{"formula": "CdSe", "sg": "Pmmn", "case": "P substituting for Se (site 1 of 2), 1 in 12", "xc": "DFT-r2SCAN", "lattice constant a [Å]": 4.343, "lattice constant b [Å]": 13.46, "lattice constant c [Å]": 6.351, "mean distance from the doped site to its 4 nearest neighbours [Å]": 2.499, "change in volume per atom [%]": -1.484}
{"formula": "ordered Mg0.375Cd0.625Se", "sg": "Pm", "case": "substitutional As on the Se site (site 6 of 6), 1 in every 16 substituted", "xc": "DFT-r2SCAN", "lattice constant a [Å]": 7.008, "lattice constant b [Å]": 8.652, "lattice constant c [Å]": 7.368, "mean distance from the doped site to its 4 nearest neighbours [Å]": 2.625, "change in volume per atom [%]": 0.223}
{"formula": "niobium telluride (Nb5Te4)", "sg": "I4/m", "xc": "DFT-r2SCAN", "lattice constant a [Å]": 10.37, "lattice constant c [Å]": 3.714, "expt.": "a = 10.231, c = 3.719 Å (diffraction)"}
{"formula": "titanium tin selenide (TiSnSe4)", "sg": "P-3m1", "case": "substitutional Al on the Sn site, 1 in every 6 substituted", "xc": "r2SCAN+D3(BJ)", "lattice constant a [Å]": 3.671, "lattice constant c [Å]": 24.29, "mean distance from the doped site to its 6 nearest neighbours [Å]": 2.559, "change in volume per atom [%]": -2.354}
{"formula": "Hf-Ru-Co-Al compound HfRuCoAl", "sg": "F-43m", "xc": "DFT-r2SCAN", "lattice constant a [Å]": 6.113, "density [g/cm³]": 10.63, "mean distance to the nearest neighbour [Å]": 2.647, "shortest distance between two atoms [Å]": 2.647}
{"formula": "Sn3Ge4Si5", "sg": "Pm", "case": "As substituting for Ge (next to 2 Ge and 2 Si), 1 in 8", "xc": "DFT-r2SCAN", "lattice constant a [Å]": 7.172, "lattice constant b [Å]": 4.107, "lattice constant c [Å]": 10.00, "mean distance from the doped site to its 4 nearest neighbours [Å]": 2.544, "change in volume per atom [%]": 0.512}
{"formula": "beryllium cadmium telluride (BeCd3Te4)", "sg": "I-42m", "case": "substitutional Au on the Cd site (site 1 of 2), 1 in every 15 substituted", "xc": "DFT-r2SCAN", "lattice constant a [Å]": 6.342, "lattice constant c [Å]": 12.45, "mean distance from the doped site to its 4 nearest neighbours [Å]": 2.760, "change in volume per atom [%]": -0.828}
{"formula": "tantalum niobium molybdenum sulfide (Ta3NbMoS10)", "sg": "Cm", "case": "substitutional P on the S site (site 7 of 10), 1 in every 30 substituted", "xc": "r2SCAN+D3(BJ)", "lattice constant a [Å]": 5.709, "lattice constant b [Å]": 3.296, "lattice constant c [Å]": 30.42, "mean distance from the doped site to its 3 nearest neighbours [Å]": 2.457, "change in volume per atom [%]": -0.011}
{"formula": "HfGeSiN4", "sg": "I212121", "xc": "DFT-r2SCAN", "lattice constant a [Å]": 6.070, "lattice constant b [Å]": 6.937, "lattice constant c [Å]": 7.388}
{"formula": "Mo-Cr-Pt compound MoCr4Pt", "sg": "F-43m", "case": "substitutional W on the Cr site, 1 in every 16 substituted", "xc": "DFT-r2SCAN", "lattice constant a [Å]": 6.759, "mean distance from the doped site to its 6 nearest neighbours [Å]": 2.476, "change in volume per atom [%]": 1.920}
{"formula": "CaOF", "sg": "C2/m", "case": "substitutional Cl on the O site, 1 in every 8 substituted", "xc": "DFT-HSE06", "lattice constant a [Å]": 6.724, "lattice constant b [Å]": 3.968, "lattice constant c [Å]": 6.436, "mean distance from the doped site to its nearest neighbour [Å]": 2.287, "change in volume per atom [%]": 7.111}
{"formula": "silver indium tin telluride (Ag2InSnTe4)", "sg": "I-42m", "case": "substitutional Ti on the Sn site, 1 in every 4 substituted", "xc": "DFT-r2SCAN", "lattice constant a [Å]": 6.534, "lattice constant c [Å]": 12.95, "mean distance from the doped site to its 4 nearest neighbours [Å]": 2.716, "change in volume per atom [%]": -1.678}
{"formula": "Sr2Cu3O5", "sg": "Cmmm", "case": "Li substituting for Cu (site 1 of 2), 1 in 12", "xc": "DFT-r2SCAN", "lattice constant a [Å]": 3.902, "lattice constant b [Å]": 19.43, "lattice constant c [Å]": 3.464, "mean distance from the doped site to its 4 nearest neighbours [Å]": 2.042, "change in volume per atom [%]": -0.140}
{"formula": "TiMo2AlC2 MAX phase", "case": "substitutional Pb on the Mo site, 1 in every 16 substituted", "xc": "DFT-r2SCAN", "lattice constant a [Å]": 3.006, "lattice constant c [Å]": 18.95, "mean distance from the doped site to its 3 nearest neighbours [Å]": 2.538, "change in volume per atom [%]": 2.297}
{"formula": "cubic double perovskite Cs2KInCl6", "case": "substitutional Hg on the In site, 1 in every 4 substituted", "xc": "DFT-r2SCAN", "lattice constant a [Å]": 10.99, "mean distance from the doped site to its 6 nearest neighbours [Å]": 2.575, "change in volume per atom [%]": 0.400}
{"formula": "Sn3Si8C3", "sg": "Cm", "xc": "DFT-PBEsol", "lattice constant a [Å]": 5.919, "lattice constant b [Å]": 3.420, "lattice constant c [Å]": 24.70}
{"formula": "ZnN2H4Te", "sg": "P21", "xc": "DFT-HSE06", "lattice constant a [Å]": 4.222, "lattice constant b [Å]": 6.984, "lattice constant c [Å]": 7.654, "expt.": "a = 4.222, b = 6.906, c = 7.303 Å (powder, X-ray diffraction, on the paper's own axes)"}
{"formula": "alpha-NiMoO4", "case": "substitutional Mg on the Mo site (site 1 of 2), 1 in every 4 substituted", "xc": "DFT-r2SCAN", "lattice constant a [Å]": 9.230, "lattice constant b [Å]": 8.734, "lattice constant c [Å]": 7.658, "mean distance from the doped site to its 4 nearest neighbours [Å]": 2.009, "change in volume per atom [%]": -3.085}
{"formula": "tantalum silicide (TaSi2)", "sg": "P3112", "case": "substitutional Nb on the Si site, 1 in every 18 substituted", "xc": "DFT-r2SCAN", "lattice constant a [Å]": 4.792, "lattice constant c [Å]": 6.655, "mean distance from the doped site to its 14 nearest neighbours [Å]": 2.876, "change in volume per atom [%]": 2.035}
{"formula": "francium telluride (Fr2Te3)", "sg": "Cc", "case": "substitutional Bi on the Te site (5-fold site), 1 in every 18 substituted", "xc": "DFT-PBEsol", "lattice constant a [Å]": 8.400, "lattice constant b [Å]": 12.49, "lattice constant c [Å]": 8.443, "mean distance from the doped site to its 2 nearest neighbours [Å]": 2.918, "change in volume per atom [%]": 0.636}
{"formula": "Au-Cu-In compound Au3CuIn2", "sg": "P4mm", "xc": "DFT-r2SCAN", "lattice constant a [Å]": 3.612, "lattice constant c [Å]": 8.439}
{"formula": "Sc3SnCN", "sg": "P-3m1", "xc": "DFT-r2SCAN", "lattice constant a [Å]": 3.298, "lattice constant c [Å]": 20.18}
{"formula": "CsCaMnCl6", "sg": "C2", "case": "O substituting for Cl (site 1 of 3), 1 in 18", "xc": "DFT-r2SCAN", "lattice constant a [Å]": 6.770, "lattice constant b [Å]": 11.27, "lattice constant c [Å]": 7.588, "mean distance from the doped site to its nearest neighbour [Å]": 1.692, "change in volume per atom [%]": -4.048}
{"formula": "AlB2-type NbB2", "sg": "P6/mmm", "case": "La substituting for Nb, 1 in 8", "xc": "DFT-r2SCAN", "lattice constant a [Å]": 3.127, "lattice constant c [Å]": 3.475, "mean distance from the doped site to its 12 nearest neighbours [Å]": 2.593, "change in volume per atom [%]": 6.289}
{"formula": "Cs2TlTiCl6", "sg": "R-3", "xc": "DFT-r2SCAN", "remark": "doubtful", "lattice constant a [Å]": 7.850, "lattice constant c [Å]": 18.30}
{"formula": "Mn-Au compound MnAu7", "sg": "C2/m", "case": "substitutional Ni on the Mn site, 1 in every 4 substituted", "xc": "DFT-PBEsol", "lattice constant a [Å]": 5.727, "lattice constant b [Å]": 5.720, "lattice constant c [Å]": 8.585, "mean distance from the doped site to its 12 nearest neighbours [Å]": 2.815, "change in volume per atom [%]": -0.724}
{"formula": "A15 Mo3Ge", "sg": "Pm-3n", "case": "Ni substituting for Ge, 25% Ni", "xc": "DFT-r2SCAN", "lattice constant a [Å]": 4.916, "mean distance from the doped site to its 12 nearest neighbours [Å]": 2.723, "change in volume per atom [%]": -1.005}
{"formula": "barium tin sulfide (Ba5SnS6)", "sg": "C2/m", "xc": "DFT-HSE06", "lattice constant a [Å]": 7.743, "lattice constant b [Å]": 13.41, "lattice constant c [Å]": 7.736}
{"formula": "FeGe5N6O3", "sg": "P1", "case": "mid pair", "xc": "DFT-HSE06", "lattice constant a [Å]": 7.631, "lattice constant b [Å]": 7.586, "lattice constant c [Å]": 7.803, "shortest distance between the two Fe atoms [Å]": 4.466}
{"formula": "magnesium aluminum boride (Mg2Al3B10)", "sg": "P6/mmm", "case": "substitutional P on the B site (site 2 of 3), x_P = 10%", "xc": "DFT-r2SCAN", "lattice constant a [Å]": 3.043, "lattice constant c [Å]": 18.03, "mean distance from the doped site to its 3 nearest neighbours [Å]": 1.894, "change in volume per atom [%]": 9.620}
{"formula": "ordered MgSn0.5Ge0.5N2", "sg": "Pmn21", "case": "substitutional Pb on the Sn site, 1 in every 4 substituted", "xc": "DFT-r2SCAN", "lattice constant a [Å]": 6.564, "lattice constant b [Å]": 5.863, "lattice constant c [Å]": 5.352, "mean distance from the doped site to its 4 nearest neighbours [Å]": 2.183, "change in volume per atom [%]": 1.051}
{"formula": "Ba-Ga-Al compound BaGaAl", "sg": "P4/nmm", "xc": "DFT-r2SCAN", "lattice constant a [Å]": 4.479, "lattice constant c [Å]": 8.356, "density [g/cm³]": 4.637, "mean distance to the nearest neighbour [Å]": 2.938, "shortest distance between two atoms [Å]": 2.728}